SevenNet-0 (machine-learned potential) run on ilmenite-type MgSnO3 in R-3 finished: bulk modulus = 138 GPa
N12 run on TiAu₂ in I4/mmm, substitutional palladium on the gold site, 1-in-18 replacement finished: density of states N(E) averaged over approximately E_F ± 0.4 eV = 0.814 states/eV per atom, net spin magnetisation per cell = 0.005 μ_B, maximum atom-resolved spin moment = 0.001 μ_B
r2SCAN run on CuAl2-type Ta2Ni in I4/mcm, In substituting for Ni, 1 in 8 finished: density of states N(E) averaged over approximately E_F ± 0.4 eV = 0.833 states/eV per atom
PBEsol run on (0001)-oriented Ba₈Sr₆Ir surface in R-3, 14.1 Å thick finished: WF = 2.48 eV
rev-vdW-DF2 run on CaCu₆Si₂ in P4/mmm, substitutional antimony on the silicon site, 1-in-8 replacement finished: density of states N(E) averaged over approximately E_F ± 0.4 eV = 0.288 states/eV per atom
rev-vdW-DF2 run on Hf₃PtS₄Se₄ in Cm, neutral vacancy on the sulfur sublattice (site 1 of 4), 24-atom host supercell, chemical potentials taken from the elemental phases finished: defect formation energy = 1.93 eV
HSE06 run on GeSbTe₃, substitutional sulfur on the tellurium site (next to 1 Ge and 2 Sb) in a sheet, doped with 8.33% sulfur (remark: doubtful) finished: WF = 5.24 eV
HSE06 run on InGaS₃ in P6₁, substitutional iridium on the indium site, 1-in-6 replacement finished: calculated width of the largest electronic gap close to E_F = 0.869 eV, calculated energy gap between occupied and unoccupied states = 0.869 eV; vs experiment: undoped InGaS3 (P61): band gap 2.73 eV (imaging spectroscopic ellipsometry)
HSE06 run on (110)-oriented HfTaC₂ surface in P4/nmm, 6.8 Å thick finished: density of states N(E) averaged over approximately E_F ± 0.2 eV = 0.211 states/eV per atom
r2SCAN run on SrAg₂Zn in R3m, neutral interstitial hydrogen, 32-atom host supercell, chemical potentials taken from the elemental phases finished: defect formation energy = -0.29 eV
HSE06 run on Sc3ZnO in P63/m, C substituting for O, 1 in 6 (remark: doubtful) finished: energy of substitution = 4.17 eV
r2SCAN run on (001)-oriented Sc₂Hf₂N₃ surface in C2/m, 10.8 Å thick finished: E_surf = 1.77 J/m^2